Simulation summary

Formula; Symmetry; Case; Method; Remark; Result; experiment
TiSnS2Te2; No. 156; neutral Ti vacancy, cell size N_atoms = 24; DFT-LDA; -; density of states within about 0.4 eV of the Fermi level 0.426 states/eV per atom; -
Ti3VO8; No. 6; N substituting for O (site 3 of 8), 1 out of 16; DFT (PBE); -; "net spin moment of the cell 1.001 μB; largest spin moment on one atom 0.801 μB"; -
beta-magnesium dichloride; -; neutral Cl vacancy, biaxially strained by +1% in the (0001) plane, cell of 27 atoms; PBEsol+D3(BJ); -; "net spin moment of the cell 1 μB; largest spin moment on one atom 0.043 μB"; -
Sn3Ge2; No. 127; (100) face, 4.0 Å thick layer; DFT (PBE); -; density of states within about 0.2 eV of the Fermi level 0.462 states/eV per atom; -
TaNb; No. 221; (110) face, 13.9 Å thick layer; DFT (PBEsol); -; work function 4.71 eV; -
Ge3C; No. 156; (11-20) face, 9.0 Å thick layer; DFT (PBE); -; work function 4.40 eV; -
BiSbSe2Te; No. 160; -; PET-OMAD-S+D3(BJ) (machine-learned potential); -; formation energy -0.24 eV per atom; -
HgZnS2; No. 160; -; DFT (PBE); -; formation energy -0.54 eV per atom; -
Ga2AlAs2Sb; I-4m2; (100) surface, 4.2 Å film; HSE06@PBE; -; electron affinity 3.69 eV; -
HfTiN2; No. 123; (110) face, 4.4 Å thick layer; DFT (PBE); -; "mean distance to the nearest neighbour 2.131 Å; distance between the film's outermost nuclei 2.366 Å; shortest distance between two atoms 2.119 Å"; -
quartz (silicon dioxide); No. 154; (0001) face, 16.4 Å thick layer; DFT (PBEsol); -; surface energy 2.40 J/m²; SiO2 (quartz, P3121): mean surface energy = 0.78 J/m² (powder)
BiSb3Se4Te2; No. 6; ultrathin sheet, number of layers: 1; PBE+D3(BJ); -; electron affinity 4.64 eV; -
Mo2GaC MAX phase; -; -; DFT (PBEsol); -; density of states within about 0.4 eV of the Fermi level 0.587 states/eV per atom; -
L12 ScPt3; No. 221; -; CHGNet 0.3.0 (machine-learned potential); -; volume 16.3 Å³ per atom; volume = 15.45 Å³/atom (diffraction)
Ge3Bi2Te6; No. 8; In substituting for Ge (site 2 of 3), 1 out of 9; rVV10; -; "lattice constant a 7.540 Å; lattice constant b 4.351 Å; lattice constant c 22.05 Å; mean distance from the doped site to its 3 nearest neighbours 3.025 Å; change in volume per atom 0.828 %"; -
cubic BaCl2; Fm-3m; -; hybrid DFT (HSE06); -; calculated band gap 6.93 eV; -
W4SeTe7; No. 8; neutral O interstitial, cell size N_atoms = 24; hybrid DFT (HSE06); doubtful: the step to a band edge, which was taken from another method's bands, may not hold here; "calculated widest gap near the Fermi level 1.260 eV; calculated gap between filled and empty levels 1.260 eV"; -
TiNbC2; No. 166; -; DFT (r2SCAN); -; "lattice constant a 3.120 Å; lattice constant c 15.26 Å"; -
HfO2 (hafnia); No. 61; (001) face, 10.1 Å thick layer; vdW-DF-cx; -; ionization energy 7.14 eV; -
HfTaC2; No. 123; (110) face, 4.5 Å thick layer; PET-OMat-S (machine-learned potential); -; surface energy 1.60 J/m²; -
InAlN2; No. 156; (11-20) face, 8.3 Å thick layer; PBE+D3; -; electron affinity 4.24 eV; -
In5N2As3; No. 8; Fe substituting for In (site 2 of 5), 1 out of 15; DFT (PBEsol); -; "lattice constant a 6.788 Å; lattice constant b 3.919 Å; lattice constant c 16.80 Å; mean distance from the doped site to its 4 nearest neighbours 2.153 Å; change in volume per atom -2.146 %"; -
Mg2GeSiO6; No. 146; Sb substituting for Ge, 1 out of 4; DFT (PBE); doubtful; substitution energy 2.75 eV; -
ThNi2Ge2; No. 139; Sb substituting for Ge, with 5.56% antimony and +0.75% equibiaxial strain parallel to (001) in the ordered crystal's frame; DFT (r2SCAN); -; density of states within about 0.4 eV of the Fermi level 0.602 states/eV per atom; -